GW (G0W0@r2SCAN) run on ilmenite-type MnZnO3 finished: calculated band gap = 3.2 eV
HSE06 run on Zn2Hg2SnTe5 [No. 160] finished: calculated band gap = 0.8 eV
r2SCAN-L run on Sc2Zr2FeRuCo2 [I4mm], +2.4% biaxial strain in the (001) plane finished: calculated band gap = 0.0 eV
PBEsol run on Zn2Au2Pd [No. 166], -1.5% biaxial strain in the (0001) plane, other dimensions held finished: calculated band gap = 0.0 eV
r2SCAN+rVV10 run on Ga2Fe2RhCo3 [No. 69] finished: calculated band gap = 0.0 eV
LAK run on NbHf3C4 [No. 221], on the lattice of Hf3ZrC4 finished: calculated band gap = 0.0 eV
HSE06 run on AlMo [No. 129] finished: calculated band gap = 0.0 eV
HSE06 run on cubic ZnS, +4.5% shear strain between [110] and [001] finished: calculated band gap = 3.2 eV [lab value: unstrained ZnS (zinc blende, F-43m): band gap = 3.68 eV (direct, bulk)]
vdW-DF3-opt2 run on tungstenite (WS2) [No. 194], -0.75% biaxial strain in the (0001) plane finished: calculated band gap = 0.9 eV [lab value: unstrained WS2 (P63/mmc): band gap = 1.38 eV]
SG4 run on CaIrAl3 [I4mm] finished: calculated band gap = 0.0 eV
r2SCAN run on CuRbTe [No. 187] finished: calculated band gap = 0.9 eV
LDA run on corundum-type In2S3, at 4 GPa finished: calculated band gap = 0.7 eV [lab value: In2S3 (β, I41/amd) at ambient pressure: band gap = 2.0 eV]
HSE06 run on PbK2F6 [No. 164] finished: calculated band gap = 5.7 eV
r2SCAN+D3(BJ) run on Ca5OSe4 [No. 119], on the lattice of Cd5OSe4 finished: calculated band gap = 3.0 eV
r2SCAN run on VSi2 [No. 70] finished: calculated band gap = 0.0 eV [lab value: VSi2 (P6222): band gap = 0 eV (a metal, no gap)]
HSE06 run on TaAsO5 [No. 85] finished: calculated band gap = 5.3 eV